Simulation summary

CdZnSeS (R3m) by DFT-r2SCAN → atomic volume 24.0 Å^3/atom
TlPd3O4 (Fm-3m) by DFT-r2SCAN → atomic volume 13.9 Å^3/atom
ZnBeS2 (Cm) by DFT-r2SCAN → atomic volume 16.9 Å^3/atom
KIn3Cr2O8(OH)6 (R-3m) by DFT-r2SCAN → atomic volume 12.0 Å^3/atom
Mo3Se2S4 (P3m1) by r²SCAN+rVV10 → atomic volume 19.5 Å^3/atom
CaMgTe2 (R-3m) by r²SCAN+rVV10 → atomic volume 28.9 Å^3/atom
YBiO4 (P2/c) by DFT-r2SCAN → atomic volume 13.2 Å^3/atom
Hf3SiO8 (P-43m) by DFT-r2SCAN → atomic volume 10.4 Å^3/atom
Bi2SnTe4 (R-3m) by r²SCAN+rVV10 → atomic volume 34.1 Å^3/atom
Sc5AsS5 (C2/m) by DFT-r2SCAN → atomic volume 19.7 Å^3/atom
BiCuSe2 (Pnma) by r²SCAN+rVV10 → atomic volume 24.6 Å^3/atom
AgGaGeS4 (AGGS) (I-4) by DFT-r2SCAN → atomic volume 22.7 Å^3/atom
Sr4V4O11 (Pm) by r²SCAN+U → atomic volume 12.4 Å^3/atom
YN (P63/mmc) by DFT-r2SCAN → atomic volume 17.1 Å^3/atom; vs experimental value: YN (Fm-3m): volume = 14.50 Å³/atom (diffraction)
Ca3Bi2Te6 (R-3m) by r²SCAN+rVV10 → atomic volume 33.5 Å^3/atom
pyrochroite manganese(II) hydroxide by r²SCAN+U+rVV10 → atomic volume 8.8 Å^3/atom; vs experimental value: volume = 8.20 Å³/atom (300 K, diffraction)
YNi2P2 (I4/mmm) by DFT-r2SCAN → atomic volume 13.9 Å^3/atom
Ba2PrSbO6 (R-3) by DFT-r2SCAN → atomic volume 16.0 Å^3/atom
LiMgAsO4 (Pnma) by DFT-r2SCAN → atomic volume 10.8 Å^3/atom
Ag2SiTe2Se (Cmc2_1) by r²SCAN+rVV10 → atomic volume 27.9 Å^3/atom
cryolite-type sodium hexafluoromanganate(III) by r²SCAN+U → atomic volume 12.4 Å^3/atom; vs experimental value: volume = 12.55 Å³/atom (diffraction)
SrAl2O4 (strontium aluminate) (C2) by DFT-r2SCAN → atomic volume 13.8 Å^3/atom; vs experimental value: SrAl2O4 (P21): volume = 13.71 Å³/atom (diffraction)
YSnF7 (P2_1/c) by DFT-r2SCAN → atomic volume 14.5 Å^3/atom; vs experimental value: YSnF7 (P21): volume = 14.43 Å³/atom (293 K, diffraction)
KCu2H3Se2O10 (C2/m) by DFT-r2SCAN → atomic volume 11.4 Å^3/atom